First-principles data

compound  symmetry  case  method  remark  result  experiment
MoNi3  Pmmm  same cell size and shape as MoPt3  DFT (r2SCAN)  -  electronic density of states near the Fermi level (within about 0.2 eV) 1.408 states/eV per atom; average Fermi velocity 2.450 10⁵ m/s; directionally averaged bare plasma frequency 4.490 eV; direction-averaged ρλ 8.113 10⁻¹⁶ Ω m²  -
Ta2NbAsP2  Amm2  -3% [001] uniaxial strain, lateral dimensions fixed  TM  -  electronic density of states near the Fermi level (within about 0.2 eV) 0.143 states/eV per atom; strain-induced change in total energy 14.06 meV per atom; uniaxial tensile stress (negative in compression) -9.308 GPa  -
MgAu2AgAl2  P-3m1  -  DFT (LDA)  -  electronic density of states near the Fermi level (within about 0.2 eV) 0.228 states/eV per atom  -
Y2SbO2  I4/mmm  -  DFT (r2SCAN)  -  electronic density of states near the Fermi level (within about 0.2 eV) 0.127 states/eV per atom; directionally averaged bare plasma frequency 4.766 eV; Drude ħω_p (ab-plane component) 5.833 eV; ħω_p,c 0.314 eV; direction-averaged ρλ 24.97 10⁻¹⁶ Ω m²; resistivity–mean free path product in the basal plane 16.67 10⁻¹⁶ Ω m²  -
NiZnAl  P4_2/mmc  same cell size and shape as NiZnGa  SCAN  -  electronic density of states near the Fermi level (within about 0.2 eV) 0.351 states/eV per atom; largest local spin magnetic moment μ_spin 0.000 μ_B  -
osmium disilicide (OsSi2)  Fm-3m  -  hybrid DFT (HSE06)  -  electronic density of states near the Fermi level (within about 0.2 eV) 0.599 states/eV per atom; average Fermi velocity 7.007 10⁵ m/s; c11 178.5 GPa; c12 219.5 GPa; c44 -43.33 GPa  -
LaCu4Ag2  I4/mmm  -  DFT (r2SCAN)  -  electronic density of states near the Fermi level (within about 0.2 eV) 0.604 states/eV per atom  -
Fe3Cu  I4/mmm  -  DFT-PBEsol  -  electronic density of states near the Fermi level (within about 0.2 eV) 1.151 states/eV per atom; average Fermi velocity 2.370 10⁵ m/s; spin polarization ratio near the Fermi energy -20.40 %; largest local spin magnetic moment μ_spin 2.425 μ_B  -
Rh2CuAl  P4/mmm  -  DFT-PBEsol  -  electronic density of states near the Fermi level (within about 0.2 eV) 0.996 states/eV per atom; average Fermi velocity 2.753 10⁵ m/s; Hill shear modulus 88.68 GPa; VRH-averaged elastic modulus E 234.2 GPa; c11 370.2 GPa; c12 102.0 GPa  -
LaAuSn  P6_3mc  biaxial ε∥ = +2%, (0001) plane  DFT-PBEsol  doubtful: the average over energy may be far from the value at the Fermi level itself, and can even change the other way  electronic density of states near the Fermi level (within about 0.2 eV) 0.213 states/eV per atom  -
L10 iron platinum  P4/mmm  same cell size and shape as RuPt  WC  -  electronic density of states near the Fermi level (within about 0.2 eV) 0.666 states/eV per atom; average Fermi velocity 5.002 10⁵ m/s; spin polarization ratio near the Fermi energy -40.37 %; largest local spin magnetic moment μ_spin 2.976 μ_B  FePt (P4/mmm): ordered moment = 2.8 μB (for Fe, by neutron diffraction, on a bulk sample)
Mg3RuNi2In3  P-62m  -  DFT (r2SCAN)  -  electronic density of states near the Fermi level (within about 0.2 eV) 0.604 states/eV per atom  -
YCoSi  P4/nmm  -  revTPSS  -  electronic density of states near the Fermi level (within about 0.2 eV) 0.845 states/eV per atom; spin polarization ratio near the Fermi energy 8.33 %; largest local spin magnetic moment μ_spin 0.052 μ_B  -
BaInGe  C2/m  -  r2SCAN+D3(BJ)  -  electronic density of states near the Fermi level (within about 0.2 eV) 0.127 states/eV per atom  -
La2IrTe  R-3m  -  v2-sregTM  -  electronic density of states near the Fermi level (within about 0.2 eV) 0.617 states/eV per atom; average Fermi velocity 4.359 10⁵ m/s  -
Zr3IrZnNiAl3  P-6  -  DFT (LDA)  -  electronic density of states near the Fermi level (within about 0.2 eV) 0.406 states/eV per atom  -
AgPd5Al4  P4/mmm  -  DFT (LDA)  -  electronic density of states near the Fermi level (within about 0.2 eV) 0.319 states/eV per atom  -
MgPtPd2  P4/mmm  -  DFT (r2SCAN)  -  electronic density of states near the Fermi level (within about 0.2 eV) 0.874 states/eV per atom; directionally averaged bare plasma frequency 6.194 eV; Drude ħω_p (ab-plane component) 5.905 eV; ħω_p,c 6.735 eV; direction-averaged ρλ 7.162 10⁻¹⁶ Ω m²; resistivity–mean free path product in the basal plane 7.706 10⁻¹⁶ Ω m²  -
LaNi2Si  R-3m  -  rVV10  -  electronic density of states near the Fermi level (within about 0.2 eV) 0.711 states/eV per atom; average Fermi velocity 4.180 10⁵ m/s  -
RuGe2  C2/m  +1% uniaxial strain along [100]  DFT-PBEsol  -  electronic density of states near the Fermi level (within about 0.2 eV) 0.210 states/eV per atom; strain-induced change in total energy 1.330 meV per atom; uniaxial tensile stress (negative in compression) 2.902 GPa  -
La6LuScO2  Fm-3m  biaxial ε∥ = -0.5%, (001) plane  DFT-PBEsol  -  electronic density of states near the Fermi level (within about 0.2 eV) 0.844 states/eV per atom; strain-induced change in total energy 0.439 meV per atom; mean in-plane stress σ∥ (positive = tensile) -0.553 GPa  -
Rh3P2  P-4m2  -  DFT (r2SCAN)  -  electronic density of states near the Fermi level (within about 0.2 eV) 0.457 states/eV per atom; directionally averaged bare plasma frequency 3.690 eV; Drude ħω_p (ab-plane component) 3.466 eV; ħω_p,c 4.102 eV; direction-averaged ρλ 15.51 10⁻¹⁶ Ω m²; resistivity–mean free path product in the basal plane 16.55 10⁻¹⁶ Ω m²  -
TaV2C2  R-3m  -  TM  -  electronic density of states near the Fermi level (within about 0.2 eV) 0.522 states/eV per atom  -
SbAlPAs  R3m  -  r2SCAN+D3(BJ)-ATM  -  electronic density of states near the Fermi level (within about 0.2 eV) 0.351 states/eV per atom  -